DFT results

## orthorhombic RbPSSe$_{2}$ in No. 71
HSE06 hybrid DFT results
atomic volume: 32.6 A^3/atom

## Al4P2AsSb in R3m, at 4 GPa
GFN1-xTB (tight binding) results
atomic volume: 21.1 A^3/atom

## PbBe4SSe4 in I-4m2
HSE06 hybrid DFT results
atomic volume: 19.6 A^3/atom

## rhombohedral MgLu$_{2}$CoO$_{6}$ in No. 148
DFT (PBEsol) results
atomic volume: 10.4 A^3/atom

## rhombohedral Pb$_{4}$MgS$_{5}$ in No. 166
HSE06 hybrid DFT results
atomic volume: 24.7 A^3/atom

## hexagonal PbHOBr in No. 186
DFT (PBEsol) results
atomic volume: 19.7 A^3/atom

## monoclinic Zr$_{3}$S$_{2}$Se$_{2}$Te$_{2}$ in No. 12
r2SCAN+D3(BJ)-ATM results
atomic volume: 27.3 A^3/atom

## monoclinic Ti$_{4}$TaWAl$_{6}$ in No. 12
r2SCAN-L results
atomic volume: 15.8 A^3/atom

## hexagonal HfB$_{2}$
r2SCAN meta-GGA results
atomic volume: 9.9 A^3/atom
observed: volume = 9.90 Å³/atom (diffraction)

## hexagonal Mg$_{2}$PtSi in No. 194
r2SCAN+D3(BJ)-ATM results
atomic volume: 16.6 A^3/atom
observed: volume = 16.73 Å³/atom (diffraction)

## rhombohedral MgCd$_{2}$Hg$_{2}$Te$_{5}$ in No. 160, (0001)-plane biaxial strain: +2%
DFT (PBEsol) results
atomic volume: 34.9 A^3/atom

## rhombohedral GaAlB$_{2}$N$_{4}$ in No. 160, (0001)-plane biaxial strain: +0.5%
DFT (PBEsol) results
atomic volume: 8.4 A^3/atom